First-principles data

Q: What does MACE-MPA-0 (machine-learned potential) give for CuTlSe₂(110) [I4̄2d, no. 122] (film thickness 4.1 Å)?
A: The E_surf is 0.2 J/m².

Q: What does PBEsol give for the (110) surface of TiNiSi [F-43m] (5.9 Å film) (remark: doubtful: it includes the strain energy of another functional's geometry)?
A: The E_surf is 2.6 J/m².

Task: estimate the SCAN result for C substituting for N (site 8 of 8) in Si5GeN8 [Pm] (12.5% C).
Answer: M_tot per cell 1 Bohr magnetons and largest atomic spin magnetic moment 0.387 Bohr magnetons

Q: What does PBEsol give for ordered Na₀.₅Li₀.₅Si₂N₃ [Cm, no. 8]?
A: The directionally averaged hole effective mass (harmonic mean) is 2.320 m0 and the alloy formation enthalpy from the Cmc21 parent compounds NaSi₂N₃ and LiSi₂N₃ is 12.30 meV/atom.

Q: What does PBEsol give for Ag2GeS3 [Cmc21]?
A: The lattice parameter a is 11.67 Å, the lattice parameter b is 6.895 Å, the cell parameter along the c axis is 6.428 Å, the mass per unit volume is 4.938 g/cm³, the nearest-neighbor distance averaged over all atoms is 2.303 Å and the shortest nearest-neighbor distance is 2.188 Å.
Experimentally, Ag2GeS3 (Cmc21) has a = 11.791, b = 7.079, c = 6.344 Å (diffraction, on the paper's own axes) and a density of 4.82 g/cm³ (orthorhombic, experimental).

Task: estimate the PBEsol result for Zn₂HfO₄ [Fd3̄m, no. 227].
Answer: computed energy gap 2.6 eV

Q: What does r2SCAN give for a neutral B-on-As antisite (BAs) (site 3 of 4) in GaB₅As₆ [Pmm2, no. 25] (supercell size: 24 atoms, reference: pure elements) (remark: doubtful)?
A: The E_f is 2.8 eV.

Q: What does PBEsol give for a neutral B interstitial defect (Bᵢ) in L10 VIr [P4/mmm, no. 123] (32-atom simulation cell, +0.75% equibiaxial strain parallel to (001))?
A: The maximum atomic displacement in the host lattice is 0.361 Å.